First-principles data

formula	space group	case	method	remark	result	measured
YbNi2Si2	I4/mmm, tetragonal	-0.75% isotropic strain within the (100) plane	HSE06 hybrid DFT	-	calculated band gap 0.00 eV	-
MgNiO2	I41/amd, tetragonal	-	PBEsol+DMFT	not the ground state	largest lasting moment of a d shell in the paramagnet 1.883 μB; largest instantaneous moment of a d shell 1.912 μB	-
Ca2CoZnO2Se2	P3m1	-	SevenNet-0 (machine-learned potential)	not the ground state	volume 19.3 Å³/atom	-
V2Rh	Fd-3m, cubic	-	PET-OMat-S (machine-learned potential)	-	shear modulus (Hill average) 96.50 GPa; Young's modulus (Hill average) 248.2 GPa; elastic constant C11 286.4 GPa; elastic constant C12 146.6 GPa; elastic constant C44 119.8 GPa; Poisson's ratio (Hill average) 0.286	-
Pb4CdS5	I4, tetragonal	-	MACE-MPA-0 (machine-learned potential)	-	elastic constant C44 12.66 GPa; Poisson's ratio (Hill average) 0.317; longitudinal speed of sound in a polycrystal 2.967 km/s; transverse speed of sound in a polycrystal 1.536 km/s; elastic Debye temperature 172.3 K	-
MgVO2	C2/m, monoclinic	uniaxial strain ∥ [100]: -1%	WC	-	net magnetic moment 0.00 μB/atom	-
Mg2Zn2TeS3	Cm, monoclinic	-	SevenNet-0 (machine-learned potential)	-	formation energy -0.96 eV/atom	-
Hf2Ta3MoC6	P-3m1	-	r2SCAN meta-GGA	-	formation energy -0.76 eV/atom	-
V3Au2	I4/mmm, tetragonal	-	r2SCAN meta-GGA	-	density 12.23 g/cm³; mean distance to the nearest neighbour 2.617 Å; lattice constant a 3.076 Å; lattice constant c 15.69 Å; mean distance from the V site to its 14 nearest neighbours 2.807 Å	-
B5N3P2	Cm, monoclinic	-	TPSS	-	density of states within about 0.4 eV of the Fermi level 0.134 states/eV per atom	-
Ni6GeSi2	P-6, hexagonal	-	HSE06 hybrid DFT	doubtful: it includes the strain energy of another functional's geometry	formation energy -0.51 eV/atom	-
BaSiS3	C2/m, monoclinic	-	SevenNet-0+D3(BJ) (machine-learned potential)	-	volume 24.9 Å³/atom	-
TiGa2Al	I-4m2, tetragonal	at the lattice parameters of ZrGa2Al	HSE03+SOC	-	calculated band gap 0.00 eV	-
SrNb2O6	C2/m, monoclinic	-	vdW-DF-C09	-	volume 14.5 Å³/atom	SrNb2O6 (P21/c): volume = 13.18 Å³/atom (diffraction)
LaTi2Zn4	I4/mmm	-	DFT (PBEsol)	-	bulk modulus 95 GPa	-
delafossite AgInO2	R-3m	+1.2% uniaxial strain along [1-100]	PET-OMat-S (machine-learned potential)	-	energy relative to the unstrained cell 0.805 meV/atom; uniaxial stress, positive in tension 1.410 GPa	-
CoNiP	P-62m	on the lattice of RhNiP	r2SCAN meta-GGA	-	net magnetic moment 0.42 μB/atom	-
AsAt3	R-3, rhombohedral	-	DFT-LDA	-	bulk modulus 17 GPa	-
LaCo	R-3m, rhombohedral	-	SCAN	-	mean Fermi velocity 1.695 10⁵ m/s	-
GaAl5P5As	Cm	+1% biaxial strain in the (001) plane	HSE06 hybrid DFT	-	calculated smallest direct gap 2.566 eV	-
PbZnSeTe	Cc	-	AK13	-	mean electronic relative permittivity 9.986; long-wavelength refractive index (mean over directions) 3.160	-
HfZrBr8	P2	-	MACE-MPA-0+D3(BJ) (machine-learned potential)	-	shear modulus (Hill average) 7.14 GPa; Young's modulus (Hill average) 17.70 GPa; highest zone-centre vibration of the computed cell 283.6 cm⁻¹; energy of mixing from ZrBr4 and HfBr4 in the P2/c structure -0.626 meV/atom; Poisson's ratio (Hill average) 0.240	-
LaMn2Ga2C	P4/mmm, tetragonal	-	r2SCAN meta-GGA	-	volume 16.1 Å³/atom	-
Hf2Ta3Pt	R-3m	on the lattice of Hf2V3Pt	PET-OMat-S (machine-learned potential)	without LO-TO splitting	highest zone-center phonon frequency 325 cm-1	-